Computed values

Task: estimate the HISS result for Ca3Cd (space group Pm-3m).
Answer: atomic volume 35.7 Å³/atom

Q: What does hybrid DFT (HSE06) give for Nb6Cu3Ag intermetallic (space group #38)?
A: The atomic volume is 16.2 Å³/atom.

Q: What does DFT-PBEsol give for YScPd2 (space group Fm-3m)?
A: The atomic volume is 19.1 Å³/atom.

Task: estimate the rVV10 result for Ti2Mo2SSe7 (space group #156).
Answer: atomic volume 21.7 Å³/atom

Task: estimate the rev-vdW-DF2 result for chalcopyrite ZnGeSb2 (space group #122).
Answer: atomic volume 29.9 Å³/atom

Q: What does hybrid DFT (HSE06) give for MnFeGa2 intermetallic (space group #123) (remark: doubtful)?
A: The atomic volume is 14.5 Å³/atom.

In experiments on Ti6O (P-31m), the volume is 15.43 Å³/atom (diffraction).
Q: What does MS-PBEl give for the titanium oxide Ti6O (space group #65)?
A: The atomic volume is 15.2 Å³/atom.

Task: estimate the hybrid DFT (HSE06) result for Zr2MoCN (space group #5).
Answer: atomic volume 13.4 Å³/atom

Q: What does hybrid DFT (HSE06) give for BaLaZn2Si2 (space group P-3m1)?
A: The atomic volume is 24.8 Å³/atom.

Q: What does HSE06+D3(BJ) give for In3GaS4 (space group R3m)?
A: The atomic volume is 24.1 Å³/atom.

In experiments on Cu2TiTe3 (C2/m), the volume is 23.34 Å³/atom (diffraction).
Task: estimate the DFT-PBEsol result for the copper titanium telluride Cu2TiTe3 (space group #44).
Answer: atomic volume 26.3 Å³/atom

Q: What does hybrid DFT (HSE06) give for the titanium molybdenum ruthenium nitride TiMo2RuN4 (space group #164)?
A: The atomic volume is 9.7 Å³/atom.